Simulation summary

| crystal | space group | system | observed | theory | remark | result |
|---|---|---|---|---|---|---|
| dicobalt boride (Co2B) | I4/mcm, no. 140 | - | ordered moment = 0.8 μB (tetragonal CuAl2-type, for Co) | PBE | - | density of states within about 0.2 eV of the Fermi energy 1.028 states/eV per atom; spin polarization near the Fermi level -49.09 %; maximum atom-resolved spin moment 0.980 μB |
| germanium(IV) selenide (GeSe2) | P-3m1, no. 164 | - | GeSe2 (amorphous): shear modulus = 11 GPa, Young's modulus = 27.5 GPa | PBE+D3(BJ) | - | density of states within about 0.2 eV of the Fermi energy 0.283 states/eV per atom; mean Fermi velocity ⟨vF⟩ 3.294 10⁵ m/s; G_Hill 17.33 GPa; isotropic Young's modulus in the Voigt–Reuss–Hill (VRH) scheme 44.88 GPa; C11 107.1 GPa; C12 40.50 GPa |
| ZnGeAs2 | P-4m2 | - | - | PBE | doubtful | density of states within about 0.2 eV of the Fermi energy 0.068 states/eV per atom |
| EuCdZnP2 | P3m1, no. 156 | (11-20)-plane biaxial strain: -3% | - | PW91 | doubtful | density of states within about 0.2 eV of the Fermi energy 0.285 states/eV per atom; spin polarization near the Fermi level 81.57 % |
| WMo2Ni2 | C2/m, no. 12 | +1% strain applied along the [100] axis | - | PBE | - | density of states within about 0.2 eV of the Fermi energy 0.717 states/eV per atom; total energy per atom referenced to zero strain 1.350 meV atom⁻¹; uniaxial stress (tension positive) 3.021 GPa |
| β′-AgZn | Pm-3m, no. 221 | - | - | PBE+D3(BJ) | - | density of states within about 0.2 eV of the Fermi energy 0.241 states/eV per atom; mean Fermi velocity ⟨vF⟩ 14.12 10⁵ m/s |
| ordered Hf0.5Zr0.5MoN2 | Pmm2, no. 25 | - | - | rSCAN | - | density of states within about 0.2 eV of the Fermi energy 0.255 states/eV per atom |
| MnFeNi2 | Pmmm, no. 47 | ε_biax = +2.4% in the (001) plane, all other strains zero | - | PBEsol | not the ground state | density of states within about 0.2 eV of the Fermi energy 1.319 states/eV per atom; mean Fermi velocity ⟨vF⟩ 2.290 10⁵ m/s; spin polarization near the Fermi level 32.79 %; maximum atom-resolved spin moment 2.372 μB; total energy per atom referenced to zero strain 17.02 meV atom⁻¹; average in-plane normal stress (+ tensile, − compressive) 9.724 GPa |
| ruthenium monosilicide (RuSi) | Fm-3m, no. 225 | at 4.5 gigapascals | - | PBEsol | doubtful | density of states within about 0.2 eV of the Fermi energy 0.244 states/eV per atom; mean Fermi velocity ⟨vF⟩ 3.293 10⁵ m/s |
| HfTaTi2Si4 | Pmm2 | - | - | TPSS | - | density of states within about 0.2 eV of the Fermi energy 0.532 states/eV per atom |
| CoNi6Cu | P4/mmm, no. 123 | +1.6% uniaxial deformation along [001], cell otherwise fixed | - | PBE | - | density of states within about 0.2 eV of the Fermi energy 1.167 states/eV per atom; spin polarization near the Fermi level -71.09 %; maximum atom-resolved spin moment 1.788 μB |
| LiLaZn4Ge4 | P4mm | - | - | TPSS | - | density of states within about 0.2 eV of the Fermi energy 0.186 states/eV per atom |
| WNb2C3 | P-3m1, no. 164 | ε_biax = +2% in the (0001) plane, all other strains zero | - | r2SCAN | - | density of states within about 0.2 eV of the Fermi energy 0.412 states/eV per atom |
| WTiSe3Te | - | 2D sheet, biaxial in-plane strain ε = +1.5% | - | PBEsol | - | density of states within about 0.2 eV of the Fermi energy 0.583 states/eV per atom |
| Fe5PtNi4 | P4/mmm, no. 123 | [100]–[001] shear strain: +5.4% | - | PBE | - | density of states within about 0.2 eV of the Fermi energy 0.635 states/eV per atom; spin polarization near the Fermi level -49.99 %; maximum atom-resolved spin moment 2.670 μB |
| ordered Zr0.5Ti0.5Te2 | P-3m1, no. 164 | - | - | PBE | - | density of states within about 0.2 eV of the Fermi energy 0.398 states/eV per atom |
| SnTiS2Se2 | - | sheet | - | PBEsol | - | density of states within about 0.2 eV of the Fermi energy 0.215 states/eV per atom |
| SiPb | I-4m2, no. 119 | lattice fixed to that of SiSn | - | LDA | - | density of states within about 0.2 eV of the Fermi energy 0.406 states/eV per atom; mean Fermi velocity ⟨vF⟩ 12.90 10⁵ m/s |
| Hg2Cd2O3S | P4/mmm, no. 123 | - | - | PBEsol | - | density of states within about 0.2 eV of the Fermi energy 0.152 states/eV per atom |
| ReSTe | R3m, no. 160 | - | - | PBE+D3(BJ) | - | density of states within about 0.2 eV of the Fermi energy 0.612 states/eV per atom; mean Fermi velocity ⟨vF⟩ 4.118 10⁵ m/s |
| rocksalt hafnium monocarbide | - | - | shear modulus = 193 GPa (B1 NaCl), Young's modulus = 460 GPa, C11 = 500 GPa, C12 = 114 GPa (B1 NaCl, 298 K), C44 = 180 GPa (B1 NaCl, 298 K) | PBEsol | - | density of states within about 0.2 eV of the Fermi energy 0.144 states/eV per atom; G_Hill 191.6 GPa; isotropic Young's modulus in the Voigt–Reuss–Hill (VRH) scheme 459.6 GPa; C11 553.4 GPa; C12 105.2 GPa; C44 172.6 GPa |
| Fe4Co | Fmmm, no. 69 | - | - | LDA | - | density of states within about 0.2 eV of the Fermi energy 0.655 states/eV per atom; spin polarization near the Fermi level -21.71 %; maximum atom-resolved spin moment 2.595 μB |
| Cr3RuCN3 | P3m1, no. 156 | - | - | PBE | - | density of states within about 0.2 eV of the Fermi energy 0.698 states/eV per atom |
| KMnP | P4/nmm, no. 129 | - | - | PBEsol | doubtful | density of states within about 0.2 eV of the Fermi energy 0.505 states/eV per atom |
| In2SbF | P-6m2, no. 187 | - | - | rev-vdW-DF2 | doubtful | density of states within about 0.2 eV of the Fermi energy 0.430 states/eV per atom |
| Sn5Ge3 | P-43m | - | - | r2SCAN | - | density of states within about 0.2 eV of the Fermi energy 0.028 states/eV per atom; G_Hill 31.74 GPa; isotropic Young's modulus in the Voigt–Reuss–Hill (VRH) scheme 78.78 GPa; C11 81.32 GPa; C12 35.46 GPa; C44 39.45 GPa |
| Cu2TlSe2 | I4/mmm, no. 139 | - | - | PBEsol | - | density of states within about 0.2 eV of the Fermi energy 0.448 states/eV per atom |
| BiAlO3 | Pmm2, no. 25 | at 6 gigapascals | - | LAK | doubtful | density of states within about 0.2 eV of the Fermi energy 0.138 states/eV per atom |
| PtCoSi | Pm, no. 6 | lattice fixed to that of PtPdSi | - | RPBE | - | density of states within about 0.2 eV of the Fermi energy 0.649 states/eV per atom; spin polarization near the Fermi level -69.26 %; maximum atom-resolved spin moment 1.670 μB |
| α-Zr | P63/mmc | +3% biaxial strain in the (10-10) plane | - | PBE | - | density of states within about 0.2 eV of the Fermi energy 1.154 states/eV per atom; average in-plane normal stress (+ tensile, − compressive) 4.623 GPa |
| Fe2Au3Ni3 | Pmmm, no. 47 | - | - | r2SCAN | - | density of states within about 0.2 eV of the Fermi energy 0.873 states/eV per atom; spin polarization near the Fermi level -70.27 %; maximum atom-resolved spin moment 3.291 μB |
| TaS2 | R-3m | - | - | r2SCAN+rVV10 | - | density of states within about 0.2 eV of the Fermi energy 0.456 states/eV per atom; mean Fermi velocity ⟨vF⟩ 5.673 10⁵ m/s |